DFT results

DFT-PBEsol gives a zircon-type EuCrO4(110) slab (7.7 Å thick film) a max. atomic spin moment ms of 6.436 Bohr magnetons.
SCAN+rVV10 predicts that the (010) surface of InGa2P2Sb (Cm) (8.2 Å film) has an electron affinity χ of 3.99 eV.
DFT-HSE06 gives L12 Fe3Ge an electronic DOS in a window of about ±0.4 eV centered on the Fermi energy of 0.272 states/eV per atom, a spin polarisation of the electronic states near the Fermi level of -3.30 % and a max. atomic spin moment ms of 2.900 Bohr magnetons. When it is measured, the ordered moment is 2.2 μB (for Fe, magnetization and Mossbauer spectroscopy).
DFT (LDA) predicts that a neutral O vacancy (site 5 of 7) in PbFe2P4O14 (P-1) (42-atom cell) (remark: not the ground state) has a M_tot per cell of 20 Bohr magnetons and a max. atomic spin moment ms of 4.199 Bohr magnetons.